[rVV10] Zr3S5Se [Cm]: minimum optical phonon frequency ω_min at the Γ point (imaginary modes negative) = 59.22 cm^-1
[PET-OMat-S (machine-learned potential)] Sn3Ge2Si3 [P3m1]: cell volume per atom = 26.8 A^3/atom
[r2SCAN meta-GGA] Ba4As2HBr [R-3m]: static dielectric constant κ = 18.2
[GFN1-xTB (tight binding)] h-BN [P6₃/mmc], uniaxially strained by +1.5% along [11̄00] (remark: without LO-TO splitting): highest phonon wavenumber at q = 0 (without LO–TO splitting) = 1234 cm^-1; vs expt.: unstrained BN (hexagonal, AA' stacking, P63/mmc): highest zone-centre phonon 1367 cm⁻¹ (infrared spectroscopy)
[DFT (PBEsol)] Rh₂InSi [P4/mmm], keeping the MgRh₂Si lattice: electrical resistivity at 300 K = 15.2 μΩ-cm
[r2SCAN meta-GGA] CdGeN₂ [I4̄2d] (remark: without LO-TO splitting): highest phonon wavenumber at q = 0 (without LO–TO splitting) = 785 cm^-1
[HSE06+D3(BJ)] CaICl [C2/m]: calculated electronic band gap = 5.14 eV
[PET-MAD-S 1.6 (machine-learned potential)] Bi₂KRbF₈ [C2/m]: minimum optical phonon frequency ω_min at the Γ point (imaginary modes negative) = 41.06 cm^-1
[r2SCAN meta-GGA] Ir₄TiHf₃ [Imm2]: density of states within about 0.4 eV of the Fermi energy = 0.579 states/eV per atom, largest normal-mode wavenumber at the simulation cell's Brillouin-zone center = 242.4 cm^-1, TiIr–HfIr mixing energy (Cmmm endmembers as reference) = 20.92 meV atom⁻¹
[r2SCAN meta-GGA] AlMn₂V [Fm3̄m] (remark: doubtful): cell volume per atom = 13.9 A^3/atom
[DFT (PBEsol)] Hg2PbSSe2 [P3m1]: ΔE_f = -0.21 eV atom⁻¹
[DFT (PBEsol)] RuPd₂Sc₃ [P4/mmm]: minimum optical phonon frequency ω_min at the Γ point (imaginary modes negative) = 83.36 cm^-1, 300 K lattice-scattering resistivity in the basal plane = 12.11 μΩ-cm, phonon-limited electrical resistivity ρ_c at room temperature = 7.541 μΩ-cm, electron-phonon coupling constant λ = 0.206, average distance an electron travels between collisions at room temperature = 12.43 nm